Computed values

Q: What does CAM-B3LYP give for chalcopyrite MgSiP2 (r2SCAN-optimized structure)?
A: The calculated band gap Eg is 4.77 eV.
Measurements on it find a band gap of 2.03 eV (chalcopyrite).

Task: estimate the OFR2 result for half-Heusler BiPdEr.
Answer: bulk modulus K 94 GPa

Task: estimate the B3LYP result for W2Na2O7 (Cmce).
Answer: ion-clamped dielectric constant 2.93

Q: What does PBE0 give for rocksalt NiO (structure from r2SCAN with a Hubbard U correction)?
A: The calculated band gap Eg is 5.20 eV.
Measurements on it find a band gap of 4.0 eV (NaCl type, approximate experimental value).

Q: What does BLYP give for NbF5 (C2/m) (remark: it relaxed far from the starting structure)?
A: The cell parameter a is 14.933 Å, the lattice parameter b is 22.459 Å, the unit-cell edge length c is 10.587 Å and the β is 100.19 deg.
Experimentally, NbF5 (C2/m) has a = 9.486, b = 14.297, c = 4.989 Å (single crystal, 100 K, single-crystal XRD, on the paper's own axes).

Task: estimate the r²SCAN result for chalcopyrite SnZnP2 (I-42d) (remark: of the electrons alone, at long wavelengths).
Answer: optical index n 3.24 and optical anisotropy Δn 0.0105

Task: estimate the GGA-PBE result for NiCO3 (R-3c).
Answer: calculated smallest direct gap 1.69 eV

Task: estimate the r²SCAN0 result for rocksalt LiCl (Fm-3m).
Answer: calculated band gap Eg 9.12 eV
When it is measured, the band gap is 9.5 eV (NaCl structure, approximate value).

Q: What does LC-ωPBE give for double perovskite FeNaCs2Cl6 (Fm-3m) (r2SCAN+U+rVV10 relaxed structure)?
A: The calculated smallest direct gap is 8.46 eV.
In the lab, it shows an optical gap of 2.1 eV (roughly, at room temperature, by optical absorption and photoluminescence, on a single crystal).

Task: estimate the r²SCAN result for MnBaF4 (Cmc21).
Answer: elastic stiffness coefficient c44 21.0 GPa and elastic stiffness coefficient c66 23.5 GPa

Task: estimate the r²SCANh result for L12 Pt3Cr (Pm-3m).
Answer: formation energy per atom -0.34 eV per atom

Task: estimate the r²SCANh result for monoclinic Li2CO3.
Answer: average volume per atom 9.6 Å3/atom
When it is measured, the volume is 9.74 Å³/atom (diffraction).